Simulation summary

Formula, Symmetry, System, Theory, Result, observed
BaIr, "Pnma, no. 62", -, MACE-MPA-0 (machine-learned potential), volume 31.2 Å³/atom, -
layered perovskite Sr2MoO4, "I4/mmm, no. 139", -1% uniaxial strain along [001], r2SCAN, lattice constant a 3.907 Å; lattice constant c 12.83 Å; density 5.683 g/cm³; mean distance to the nearest neighbour 2.126 Å; shortest distance from Mo to its first shell of neighbours 1.953 Å; longest distance from Mo to its first shell of neighbours 2.099 Å, "unstrained Sr2MoO4 (K2MgF4 type, I4/mmm): a = 3.92, c = 12.84 Å"
orthorhombic barium indate, -, -, r2SCAN, volume 17.1 Å³/atom, volume 16.97 Å³/atom (diffraction)
ordered Zr0.5Ti0.5Te2, "P2/m, no. 10", "+2% uniaxial strain along [001], other dimensions held", HSE06+D3(BJ), computed band gap 0.00 eV, -